First-principles data

Within rVV10, orthorhombic PdS2 [Pbca] is found to have a V/N of 19.8 A^3/atom. Experimentally, PdS2 (Pbca) has a volume of 18.99 Å³/atom (diffraction).
hexagonal Y2O3 [P-3m1] was studied in PBE, where its V/N equals 13.8 A^3/atom. In the lab, Y2O3 (Ia-3) shows a volume of 14.87 Å³/atom (diffraction).
Within PBE, the Na4SbVAs4 (010) surface [I222] (7.0 Å thick film) is found to have an ionization energy of 3.75 eV.
A neutral Si vacancy defect (Vac_Si) (site 2 of 2) in SnGeSi2O8 [Pm] (48 atoms/cell) was studied in r2SCAN, where its total magnetization of the cell equals 4 Bohr magnetons and its maximum local spin moment equals 0.650 Bohr magnetons.
Nb3InN4 [Pm-3m] was studied in PET-OMAD-S (machine-learned potential), where its ΔHf equals -0.66 eV/atom.
Within PBE, a neutral Pt vacancy (Vac_Pt) in Pt [R-3m] (biaxially strained by +2.4% in the (111) plane, cell of 27 atoms) is found to have a DOS near EF (about ±0.4 eV) of 1.430 states/eV per atom.
the MgCdZn2O4 (010) surface [Amm2] (4.0 Å thick film) was studied in PW91 (remark: doubtful: it includes the strain energy of another functional's geometry), where its surface energy per unit area equals 2.57 J/m2.
A two-dimensional (2D) nanosheet of NbWTe4 was studied in PBE (remark: doubtful: it includes the strain energy of another functional's geometry), where its ΔHf equals -0.23 eV/atom.
the NaZnAs (100) surface [P4/nmm] (4.1 Å thick film) was studied in PET-OMAD-S+D3(BJ) (machine-learned potential), where its surface energy per unit area equals 0.84 J/m2.
Within r2SCAN, the (101) surface of Zr2Ni [I4/mcm] (10.0 Å film) is found to have a DOS near EF (about ±0.2 eV) of 1.056 states/eV per atom.
the CsCl-type FeCo (110) surface (5.9 Å thick film) was studied in PBEsol, where its net spin moment equals 2.23 μB/atom.
A two-dimensional (2D) nanosheet of ZrS2 [P-3m1] (5 layers thick) was studied in PET-OMat-S+D3(BJ) (machine-learned potential), where its cleavage energy Ecl equals 0.44 J/m2.